Computed values

2H Cu3Al martensite(100) surface, 4.2 Å thick; EAM (force field); surface energy γ: 1.43 J/m^2
Zn2La in Fd-3m, neutral interstitial H atom (H_i), 24-atom host supercell, Zn-rich regime; PET-OMat-S (machine-learned potential); defect formation enthalpy ΔH_f: 0.09 eV
NiAl in R-3m; DFT (r2SCAN); calculated band gap: 0.00 eV [experiment: NiAl (CsCl structure, Pm-3m): band gap = 0 eV (metallic, no gap)]
C, substitutional P impurity (P_C) in a sheet, 3.12% P doping; PBE0; conduction band minimum below the vacuum level: 3.68 eV
ordered Mg0.5Zn0.5O(010) surface in Pmmn, 8.5 Å thick; HSE06@PBE; conduction band minimum below the vacuum level: 2.57 eV
GeSiO4 in Cmmm, (100) surface, 12.3 Å film; PW91; conduction band minimum below the vacuum level: 5.53 eV
In2PSb in P3m1, (11-20) surface, 6.7 Å film; HSE06+D3(BJ); valence band maximum below the vacuum level: 5.41 eV
WMoS4 in P-6m2; DFT (LDA); calculated widest band gap in the vicinity of the Fermi level: 0.755 eV; calculated ε(lowest unoccupied) − ε(highest occupied): 0.755 eV [experiment: WMoS4 (alloy, P63/mmc): band gap = 1.4 eV (photoluminescence at ambient conditions)]